[r²SCAN+D3(BJ)] rock-salt potassium bromide, pressure: 1.5 GPa: volume = 32.5 Å³/atom [measured: KBr (Fm-3m) at ambient pressure: volume 35.69 Å³/atom (diffraction)]
[PBE+D3] Ca3MgO4 (space group Pm-3m): volume = 13.1 Å³/atom
[GGA-PBEsol] sodium hexafluoroantimonate(V) (space group No. 225): volume = 18.7 Å³/atom [measured: volume 17.13 Å³/atom (diffraction)]
[PET-MAD-S 1.6 (machine-learned potential)] rutile stannic oxide, pressure: 12 GPa: volume = 11.5 Å³/atom [measured: SnO2 (P42/mnm) at ambient pressure: volume 11.91 Å³/atom (diffraction)]
[GGA-PBEsol] Sr2NCl (space group R-3m): volume = 22.5 Å³/atom [measured: volume 22.81 Å³/atom (diffraction)]
[GGA-PBEsol] AuGa2 (space group No. 225): volume = 18.8 Å³/atom [measured: volume 18.57 Å³/atom (diffraction)]
[PET-OMat-S (machine-learned potential)] Cu3Au-type PtCu3: volume = 12.8 Å³/atom
[GGA-PBE] B2 PdCu: volume = 13.7 Å³/atom [measured: volume 13.34 Å³/atom (diffraction)]
[PBEsol+D3(BJ)] Al2BAs3 (space group No. 119), (110)-plane biaxial strain: -1.5%: volume = 19.1 Å³/atom
[PET-OMAD-S (machine-learned potential)] ScAg2Mg (space group No. 225): volume = 18.4 Å³/atom
[r²SCAN] rock-salt zirconium mononitride: volume = 12.1 Å³/atom [measured: volume 11.99 Å³/atom (diffraction)]
[PBE+D4] Al2PAs (space group No. 156): volume = 21.5 Å³/atom
[PBE+D3(BJ)] cubic sodium sulphide, pressure: 1.5 GPa: volume = 21.3 Å³/atom [measured: Na2S (Fm-3m) at ambient pressure: volume 23.39 Å³/atom (diffraction)]
[PET-MAD-S 1.6 (machine-learned potential)] wurtzite cadmium telluride (space group No. 186), pressure: 6 GPa: volume = 31.2 Å³/atom [measured: CdTe (F-43m) at ambient pressure: volume 34.01 Å³/atom (diffraction)]
[PET-OMAD-S (machine-learned potential)] K2S (space group Fm-3m): volume = 32.9 Å³/atom [measured: volume 33.65 Å³/atom (diffraction)]
[vdW-DF-C09] CsCl-type OsAl: volume = 13.6 Å³/atom
[DFT-LDA] CsCl-type RhIn (space group Pm-3m): volume = 15.9 Å³/atom [measured: volume 16.32 Å³/atom (diffraction)]
[r²SCAN] Sc2GaN3 (space group No. 71): volume = 10.9 Å³/atom
[PET-OMAD-S (machine-learned potential)] VW (space group No. 221): volume = 14.2 Å³/atom
[GGA-PBEsol] chalcopyrite NaPN2 (space group I-42d): volume = 10.9 Å³/atom [measured: volume 10.78 Å³/atom (diffraction)]
[PET-OMAD-S (machine-learned potential)] Ga2NP (space group No. 160): volume = 15.5 Å³/atom
[PBEsol+D3] lanthanum oxychloride (space group No. 129), pressure: 4.5 GPa: volume = 17.8 Å³/atom [measured: LaOCl (P4/nmm) at ambient pressure: volume 19.46 Å³/atom (diffraction)]
[DFT-LDA] InGa2N3 (space group P3m1): volume = 12.3 Å³/atom
[GGA-PBEsol] lithium arsenide (space group No. 194), +3% strain applied along the [0001] axis: volume = 16.4 Å³/atom [measured: unstrained Li3As (P63/mmc): volume 16.27 Å³/atom (diffraction)]
[PET-OMat-S (machine-learned potential)] Ti2AlN (space group P63/mmc): volume = 13.3 Å³/atom
[GGA-PBE] ScAlN2 (space group No. 115): volume = 12.5 Å³/atom
[PET-OMAD-S (machine-learned potential)] tungsten (space group No. 229), (001)-plane biaxial strain: -1%: volume = 15.6 Å³/atom [measured: unstrained W (Im-3m): volume 15.85 Å³/atom (298 K, diffraction)]
[r²SCAN] TaNbSi2 (space group No. 187): volume = 20.7 Å³/atom
[Stillinger-Weber (force field)] zinc-blende ZnS (space group No. 216), -0.8% strain applied along the [111] axis: volume = 19.7 Å³/atom [measured: unstrained ZnS (F-43m): volume 19.78 Å³/atom (diffraction)]
[GGA-PBEsol] antifluorite rubidium sulphide (space group No. 225): volume = 37.7 Å³/atom [measured: volume 37.31 Å³/atom (diffraction)]
[GGA-PBEsol] Nb6InSn (space group No. 200): volume = 18.2 Å³/atom
[GGA-PBEsol] CaNi2P2 (space group No. 139): volume = 13.8 Å³/atom